{"compound": "orthorhombic LiBiSe2", "space_group": "Fdd2", "method": "derived from perturbation theory for the dielectric response (r2SCAN)", "refractive index for light polarised along the slowest principal axis": 4.91, "average Born effective charge of Bi [e]": 7.44}
{"compound": "LaBi2Te2I5", "space_group": "Pm", "method": "HSE06+D3", "computed energy band gap [eV]": 1.74}
{"compound": "monoclinic SbBO3", "space_group": "Pc", "method": "rev-vdW-DF2", "ρ [g/cm³]": 4.03, "E_hull (compound itself excluded from the hull) [meV atom⁻¹]": 90}
{"compound": "cubic Ti3Te", "space_group": "Pm-3n", "method": "DFT (PBEsol)", "magnetic moment [μB per atom]": 0.00}
{"compound": "cubic Fe2RuGe", "space_group": "F-43m", "method": "DFT (r2SCAN)", "maximum local moment m_max [μB]": 2.93, "μ0M [T]": 1.25, "abs(P(EF)) [%]": 42, "energy change from FM to the most stable non-FM ordering [meV per magnetic atom]": 90, "experimental value": "Fe2RuGe (alloy, disordered inverse Heusler (XA, Hg2CuTi type), F-43m): ordered moment = 2.49 μB (for Fe, 300 K, neutron powder diffraction)"}
{"compound": "tetragonal Sr3RhSi", "space_group": "P4/nmm", "method": "DFT (PBEsol)", "ρ [g/cm³]": 3.81, "DOS(EF) [per eV per atom]": 0.59}
{"compound": "hexagonal Tc7Ge", "space_group": "P-6m2", "method": "DFT (r2SCAN)", "ρ [g/cm³]": 11.11, "E_coh [eV per atom]": 5.97, "DOS(EF) [per eV per atom]": 0.744}
{"compound": "RaNiO3", "space_group": "P63/mmc", "method": "r2SCAN+U", "cell volume per atom [Å3/atom]": 14.0}
{"compound": "Cd(SCN)2", "space_group": "C2/m", "method": "DD-r2SCANH with spin-orbit coupling", "computed energy band gap [eV]": 5.60}
{"compound": "orthorhombic ScPtAl", "space_group": "Pnma", "method": "DFT (r2SCAN)", "hyperbolic bandwidth [eV]": 0.00, "chroma √(a*² + b*²)": 2, "L*": 76, "a* (CIE 1976 L*a*b*)": 0.00, "CIELAB yellow-blue coordinate b*": 2, "minimum ħω_p over polarizations [eV]": 2.82}
{"compound": "trigonal Ba3Ir2H12", "space_group": "P-3m1", "method": "at 0 K, the Pockels tensor", "maximum clamped Pockels coefficient r^S [pm/V]": 0.00, "maximum clamped electro-optic figure of merit n³r/ε (ε along the field) [pm/V]": 0.00, "largest product of refractive index cubed and clamped Pockels coefficient [pm/V]": 0.00}
{"compound": "tetragonal BaMg3In", "space_group": "I4mm", "method": "r2SCAN, for the best-conducting or the mean polarisation", "lowest plasmon excitation energy (polarization-averaged or polarized along the best-conducting direction) [eV]": 9.65}